Simulation summary

We ran PBEsol on ScInN2 (P3m1) and found that its unit-cell parameter a is 3.533 angstrom, its c-axis length is 5.459 angstrom, its theoretical density is 5.283 g/cm3, its mean NN distance is 2.108 angstrom, its shortest Sc–neighbor distance in the first coordination shell is 2.090 angstrom and its maximum first-shell Sc–neighbour separation r_max is 2.104 angstrom. We ran PBEsol on GaBAs2 (R3m) (-1.5% uniaxial strain along [0001]) and found that its unit-cell parameter a is 3.702 angstrom, its c-axis length is 18.20 angstrom, its theoretical density is 5.311 g/cm3, its mean NN distance is 2.168 angstrom, its shortest B–neighbor distance in the first coordination shell is 2.048 angstrom and its maximum first-shell B–neighbour separation r_max is 2.225 angstrom. When TaNb2CN2 (P3m1) is calculated with PBEsol, the unit-cell parameter a is 2.963 angstrom, the c-axis length is 8.551 angstrom, the theoretical density is 10.39 g/cm3 and the mean NN distance is 2.214 angstrom. When body-centered cubic Nb (under an applied pressure of 6 GPa) is calculated with PBEsol, the unit-cell parameter a is 3.238 angstrom, the theoretical density is 9.092 g/cm3, the mean NN distance is 2.804 angstrom, the shortest Nb–neighbor distance in the first coordination shell is 2.804 angstrom, the maximum first-shell Nb–neighbour separation r_max is 2.804 angstrom and the volumetric strain is -2.993 %. As measured, Nb (Im-3m) at ambient pressure has a density of 8.57 g/cm³ (at STP). As measured, Nb (body-centred cubic, Im-3m) at ambient pressure has a = 3.3 Å (300 K, X-ray diffraction). We ran PBEsol on MgZn2O3 (I-4m2) and found that its unit-cell parameter a is 3.242 angstrom, its c-axis length is 13.53 angstrom, its theoretical density is 4.744 g/cm3 and its mean NN distance is 1.972 angstrom. When cubic CdTe is calculated with PBEsol, the unit-cell parameter a is 6.503 angstrom, the theoretical density is 5.798 g/cm3, the mean NN distance is 2.816 angstrom and the average distance d_avg from Cd to the 4 nearest atoms is 2.816 angstrom. In experiments on it, a = 6.46 Å (diamond-like) and the density is 5.85 g/cm³ (300 K). We ran r2SCAN on hexagonal-diamond Ge and found that its unit-cell parameter a is 3.998 angstrom, its c-axis length is 6.602 angstrom, its theoretical density is 5.279 g/cm3 and its mean NN distance is 2.453 angstrom. In experiments on Ge (Fd-3m), the density is 5.323 g/cm³ (at STP). In experiments on Ge (P63/mmc), a = 3.986, c = 6.577 Å (nanostructure, synchrotron X-ray diffraction). We ran PBEsol on GaAl2P2As (P3m1) (+2% isotropic strain within the (0001) plane) and found that its unit-cell parameter a is 3.990 angstrom, its c-axis length is 9.481 angstrom, its theoretical density is 3.311 g/cm3, its mean NN distance is 2.391 angstrom, its shortest Al–neighbor distance in the first coordination shell is 2.368 angstrom and its maximum first-shell Al–neighbour separation r_max is 2.448 angstrom. When GaAlN2 (R3m) (under an applied pressure of 4.5 GPa) is calculated with PBEsol, the unit-cell parameter a is 3.115 angstrom, the c-axis length is 15.25 angstrom, the theoretical density is 4.846 g/cm3, the mean NN distance is 1.891 angstrom, the shortest Al–neighbor distance in the first coordination shell is 1.875 angstrom and the maximum first-shell Al–neighbour separation r_max is 1.893 angstrom. When niggliite (PtSn) is calculated with PBEsol, the unit-cell parameter a is 4.125 angstrom, the c-axis length is 5.441 angstrom, the theoretical density is 13.00 g/cm3 and the mean NN distance is 2.731 angstrom. As measured, PtSn (P63/mmc) has a = 4.11 Å (NiAs type) and a density of 13.18 g/cm³ (niggliite, nickeline group). When γ-TiCu (P4/nmm) is calculated with PBEsol, the unit-cell parameter a is 3.078 angstrom, the c-axis length is 5.835 angstrom, the theoretical density is 6.693 g/cm3, the mean NN distance is 2.565 angstrom, the shortest Ti–neighbor distance in the first coordination shell is 2.604 angstrom and the maximum first-shell Ti–neighbour separation r_max is 3.125 angstrom. Experiment gives it a = 3.11, c = 5.89 Å (γ, B11). Experiment gives TiCu (amorphous) a density of 6.25 g/cm³. We ran r2SCAN on VMoN2 (P-6m2) and found that its unit-cell parameter a is 2.799 angstrom, its c-axis length is 10.94 angstrom, its theoretical density is 7.823 g/cm3 and its mean NN distance is 2.095 angstrom. When GaAl3N4 (P3m1) is calculated with PBEsol, the unit-cell parameter a is 3.130 angstrom, the c-axis length is 10.08 angstrom, the theoretical density is 4.013 g/cm3 and the mean NN distance is 1.902 angstrom. We ran PBEsol on AlB2-type NbB2 (+0.5% uniaxial strain parallel to [0001]) and found that its unit-cell parameter a is 3.091 angstrom, its c-axis length is 3.308 angstrom, its theoretical density is 6.950 g/cm3, its mean NN distance is 2.001 angstrom, its shortest Nb–neighbor distance in the first coordination shell is 2.433 angstrom and its maximum first-shell Nb–neighbour separation r_max is 2.433 angstrom. When unstrained NbB2 (hexagonal, P6/mmm) is measured, a = 3.085, c = 3.311 Å and the density is 6.97 g/cm³. We ran r2SCAN on LaAuGe (P63mc) (+1.5% biaxial strain in the (0001) plane) and found that its unit-cell parameter a is 4.558 angstrom, its c-axis length is 8.072 angstrom, its theoretical density is 9.343 g/cm3, its mean NN distance is 2.830 angstrom, its shortest Au–neighbor distance in the first coordination shell is 2.649 angstrom and its maximum first-shell Au–neighbour separation r_max is 2.649 angstrom. Experiment gives unstrained LaAuGe (P63mc) a = 4.462, c = 8.161 Å (diffraction). We ran PBEsol on NiAl2 (P-3m1) and found that its unit-cell parameter a is 2.779 angstrom, its c-axis length is 6.055 angstrom, its theoretical density is 4.619 g/cm3 and its mean NN distance is 2.451 angstrom. We ran PBEsol on 3R-CuInO2 (under an applied pressure of 9 GPa) and found that its unit-cell parameter a is 3.214 angstrom, its c-axis length is 17.24 angstrom, its theoretical density is 6.794 g/cm3, its mean NN distance is 1.886 angstrom, its shortest Cu–neighbor distance in the first coordination shell is 1.800 angstrom and its maximum first-shell Cu–neighbour separation r_max is 1.800 angstrom. In the lab, CuInO2 (R-3m) at ambient pressure shows a = 3.292, c = 17.388 Å (diffraction). We ran r2SCAN on HfTiNbN3 (I4mm) and found that its unit-cell parameter a is 3.109 angstrom, its c-axis length is 13.37 angstrom, its theoretical density is 9.288 g/cm3 and its mean NN distance is 2.141 angstrom. We ran r2SCAN on Mg2Si (Fm-3m) and found that its unit-cell parameter a is 6.328 angstrom, its theoretical density is 2.011 g/cm3, its mean NN distance is 2.740 angstrom, its shortest Si–neighbor distance in the first coordination shell is 2.740 angstrom and its maximum first-shell Si–neighbour separation r_max is 2.740 angstrom. As measured, it has a = 6.338 Å (antifluorite, 298 K) and a density of 1.94 g/cm³ (cubic, 298 K). We ran PBEsol on BeZnS2 (P3m1) (+2% uniaxial strain along [0001]) and found that its unit-cell parameter a is 3.578 angstrom, its c-axis length is 6.074 angstrom, its theoretical density is 3.415 g/cm3, its mean NN distance is 2.169 angstrom, its shortest Zn–neighbor distance in the first coordination shell is 2.278 angstrom and its maximum first-shell Zn–neighbour separation r_max is 2.326 angstrom. When B2NP (I-42d) is calculated with PBEsol, the unit-cell parameter a is 4.105 angstrom, the c-axis length is 8.071 angstrom, the theoretical density is 3.253 g/cm3, the mean NN distance is 1.705 angstrom, the shortest N–neighbor distance in the first coordination shell is 1.630 angstrom and the maximum first-shell N–neighbour separation r_max is 1.630 angstrom. When ZrSiS (P4/nmm) is calculated with PBEsol, the unit-cell parameter a is 3.519 angstrom, the c-axis length is 8.038 angstrom, the theoretical density is 5.052 g/cm3 and the mean NN distance is 2.588 angstrom. Experimentally, it has a = 3.545, c = 8.058 Å (tetragonal PbFCl type, single crystal, 293 K, single-crystal X-ray diffraction) and a density of 4.96 g/cm³ (tetragonal, calculated from X-ray cell). We ran PBEsol on B2 YZn (Pm-3m) and found that its unit-cell parameter a is 3.522 angstrom, its theoretical density is 5.866 g/cm3 and its mean NN distance is 3.050 angstrom. Experiment gives YZn (Pm-3m) a = 3.577 Å (CsCl type, 298 K). When hexagonal LiO (-3% isotropic strain within the (11-20) plane) is calculated with PBEsol, the unit-cell parameter a is 3.066 angstrom, the c-axis length is 7.332 angstrom, the theoretical density is 2.499 g/cm3, the mean NN distance is 1.755 angstrom, the shortest Li–neighbor distance in the first coordination shell is 1.929 angstrom and the maximum first-shell Li–neighbour separation r_max is 2.107 angstrom. When unstrained LiO (P63/mmc) is measured, a = 3.142, c = 7.65 Å (experimental geometry quoted from Föppl) and the density is 2.31 g/cm³. When B2PSb (R3m) is calculated with PBEsol, the unit-cell parameter a is 3.452 angstrom, the c-axis length is 17.00 angstrom, the theoretical density is 4.952 g/cm3, the mean NN distance is 2.026 angstrom, the shortest P–neighbor distance in the first coordination shell is 1.926 angstrom and the maximum first-shell P–neighbour separation r_max is 2.081 angstrom. We ran PBEsol on ScAu (Pm-3m) and found that its unit-cell parameter a is 3.357 angstrom, its theoretical density is 10.61 g/cm3 and its mean NN distance is 2.908 angstrom. Experimentally, it has a = 3.369 Å (experimental lattice constant quoted from earlier work). When Ruddlesden-Popper Sr2TiO4 (I4/mmm) (-1.5% uniaxial strain parallel to [001]) is calculated with PBEsol, the unit-cell parameter a is 3.891 angstrom, the c-axis length is 12.33 angstrom, the theoretical density is 5.106 g/cm3, the mean NN distance is 2.086 angstrom, the shortest Ti–neighbor distance in the first coordination shell is 1.946 angstrom and the maximum first-shell Ti–neighbour separation r_max is 1.964 angstrom. In experiments on unstrained Sr2TiO4 (I4/mmm), the density is 4.7 g/cm³. In experiments on unstrained Sr2TiO4 (K2MgF4 type, I4/mmm), a = 3.884, c = 12.6 Å. When δ-TiN is calculated with r2SCAN, the unit-cell parameter a is 4.232 angstrom, the theoretical density is 5.420 g/cm3, the mean NN distance is 2.116 angstrom and the average distance d_avg from Ti to the 6 nearest atoms is 2.116 angstrom. In experiments on TiN (Fm-3m), a = 4.24 Å (rock salt, 300 K) and the density is 5.4 g/cm³ (cubic, 293 K). We ran PBEsol on rock-salt ZrN (under an applied pressure of 10 GPa) and found that its unit-cell parameter a is 4.502 angstrom, its theoretical density is 7.659 g/cm3, its mean NN distance is 2.251 angstrom, its shortest Zr–neighbor distance in the first coordination shell is 2.251 angstrom, its maximum first-shell Zr–neighbour separation r_max is 2.251 angstrom and its volumetric strain is -3.394 %. As measured, ZrN (Fm-3m) at ambient pressure has a density of 7.4 g/cm³. As measured, ZrN (NaCl type, Fm-3m) at ambient pressure has a = 4.56 Å. We ran r2SCAN on half-Heusler TiNiSn and found that its unit-cell parameter a is 5.908 angstrom, its theoretical density is 7.256 g/cm3, its mean NN distance is 2.558 angstrom, its shortest Ti–neighbor distance in the first coordination shell is 2.558 angstrom and its maximum first-shell Ti–neighbour separation r_max is 2.558 angstrom. When it is measured, a = 5.93 Å (half-Heusler, powder) and the density is 7.14 g/cm³ (AgAsMg type, powder, X-ray density). We ran PBEsol on P-Ti3AlC and found that its unit-cell parameter a is 4.140 angstrom, its theoretical density is 4.273 g/cm3, its mean NN distance is 2.242 angstrom and its average distance d_avg from Al to the 12 nearest atoms is 2.927 angstrom. When Ti3AlC (Pm-3m) is measured, a = 4.16 Å (perovskite). We ran PBEsol on BaS3 (P-42_1m) (-2% isotropic strain within the (110) plane) and found that its unit-cell parameter a is 6.769 angstrom, its c-axis length is 4.027 angstrom, its theoretical density is 4.205 g/cm3, its mean NN distance is 2.347 angstrom, its shortest Ba–neighbor distance in the first coordination shell is 3.148 angstrom and its maximum first-shell Ba–neighbour separation r_max is 3.487 angstrom. Experiment gives unstrained BaS3 (P-421m) a = 6.871, c = 4.168 Å (single crystal, X-ray diffraction) and a density of 3.94 g/cm³.